Calculated properties

Calculations on a (11-20)-oriented surface of BiGaTeO$_6$ [P312] (5.2-Å-thick slab) with TM yield a computed smallest direct gap of 2.585 eV. In experiments on bulk BiGaTeO6 (P312), the band gap is 3.49 eV (298 K, UV-vis diffuse reflectance). With HSE12s, we obtain for a (100)-oriented surface of sodium cobalt nickel oxide (NaCoNi$_2$O$_6$) [C2/m] (9.3-Å-thick slab) a computed band gap of 1.88 eV. With rVV10, we obtain for a neutral S vacancy (next to 2 Ti and 1 W) in W2TiMoS8 [Pmm2] (24-atom cell, from the pure elements) a defect formation energy of 2.12 eV. Calculations on a neutral vacancy on the Mo sublattice (site 1 of 3) in molybdenum rhenium sulfide (Mo$_3$Re$_2$S$_{10}$) [Cm] (30-atom host supercell) with r2SCAN+SOC (remark: doubtful: the average over energy may be far from the value at the Fermi level itself, and can even change the other way) yield a density of states within about 0.4 eV of the Fermi level of 0.269 states/eV per atom. Calculations on a (110)-oriented surface of Sr-Mg-Au compound Sr$_2$MgAu [P4/mmm] (13.4-Å-thick slab) with DFT-r2SCAN yield a mean distance to the nearest neighbour of 3.283 Å, a distance between the film's outermost nuclei of 11.07 Å and a shortest distance between two atoms of 3.124 Å. Calculations on Au5Ag4Zn4 [I4/m] with DFT-PBEsol yield an energy of formation of -0.14 eV per atom. Calculations on substitutional As on the N site (site 2 of 3) in Hf$_4$Zr$_2$CN$_5$ [C2/m] (1 out of 15) with DFT-r2SCAN yield a lattice constant a of 5.671 Å, a lattice constant b of 9.808 Å, a lattice constant c of 5.668 Å, a mean distance from the doped site to its 6 nearest neighbours of 2.490 Å and a change in volume per atom of 3.833 %. With DFT-HSE06, we obtain for the (100) surface of HfIr2In [I4/mmm] (4.3 Å film) (remark: doubtful) a density of states within about 0.2 eV of the Fermi level of 0.529 states/eV per atom.